{"compound": "PdSn₂", "space_group": "Fm3̄m", "method": "PBEsol", "remark": "without LO-TO splitting", "highest-frequency Γ mode without LO–TO splitting [cm^-1]": 142}
{"compound": "NiCo4Pd", "space_group": "P2/m", "method": "PBEsol", "remark": "without LO-TO splitting", "highest-frequency Γ mode without LO–TO splitting [cm^-1]": 308}
{"compound": "ZnPt2In", "space_group": "Pmm2", "method": "HISS", "remark": "without LO-TO splitting", "highest-frequency Γ mode without LO–TO splitting [cm^-1]": 195}
{"compound": "MoP", "space_group": "Cmcm", "experimental value": "MoP (P-6m2): highest zone-centre phonon = 409 cm⁻¹ (single crystal, Raman at room temperature)", "method": "PET-MAD-S 1.6 (machine-learned potential)", "remark": "without LO-TO splitting", "highest-frequency Γ mode without LO–TO splitting [cm^-1]": 452}
{"compound": "ordered ZnS₀.₇₅Se₀.₂₅", "space_group": "Pmn2₁", "method": "Stillinger-Weber (force field)", "remark": "without LO-TO splitting", "highest-frequency Γ mode without LO–TO splitting [cm^-1]": 457}
{"compound": "RbPbH₂", "space_group": "C2", "method": "r²SCAN", "remark": "without LO-TO splitting", "highest-frequency Γ mode without LO–TO splitting [cm^-1]": 1407}
{"compound": "Pb4SnS3Se2", "space_group": "Imm2", "system": "-3% biaxial strain in the (100) plane, other dimensions held", "method": "SevenNet-l3i5 (machine-learned potential)", "remark": "without LO-TO splitting", "highest-frequency Γ mode without LO–TO splitting [cm^-1]": 219}
{"compound": "GaAl₂N₃", "space_group": "Imm2", "method": "r²SCAN", "remark": "without LO-TO splitting", "highest-frequency Γ mode without LO–TO splitting [cm^-1]": 734}
{"compound": "PdFeOTe", "space_group": "P4/nmm", "method": "PBEsol", "remark": "without LO-TO splitting", "highest-frequency Γ mode without LO–TO splitting [cm^-1]": 563}
{"compound": "Na₂PtS₂", "space_group": "Immm", "method": "r²SCAN", "remark": "without LO-TO splitting", "highest-frequency Γ mode without LO–TO splitting [cm^-1]": 356}
{"compound": "PbSn₄Te₅", "space_group": "C2/m", "method": "r²SCAN", "remark": "without LO-TO splitting", "highest-frequency Γ mode without LO–TO splitting [cm^-1]": 114}
{"compound": "Ca₂PdO₄", "space_group": "Cmmm", "method": "r²SCAN", "remark": "without LO-TO splitting", "highest-frequency Γ mode without LO–TO splitting [cm^-1]": 534}
{"compound": "AcZn2VN4", "space_group": "I-42m", "method": "MACE-MPA-0+D3(BJ) (machine-learned potential)", "remark": "without LO-TO splitting", "highest-frequency Γ mode without LO–TO splitting [cm^-1]": 769}
{"compound": "ScZn3InO6", "space_group": "R3m", "method": "r²SCAN", "remark": "without LO-TO splitting", "highest-frequency Γ mode without LO–TO splitting [cm^-1]": 675}
{"compound": "PbCl₄", "space_group": "C2/c", "system": "at a pressure of 1.5 GPa", "method": "r2SCAN+D3(BJ)", "remark": "without LO-TO splitting", "highest-frequency Γ mode without LO–TO splitting [cm^-1]": 343}
{"compound": "HfSeTe", "space_group": "P6₃mc", "method": "r2SCAN+D3(BJ)", "remark": "without LO-TO splitting", "highest-frequency Γ mode without LO–TO splitting [cm^-1]": 209}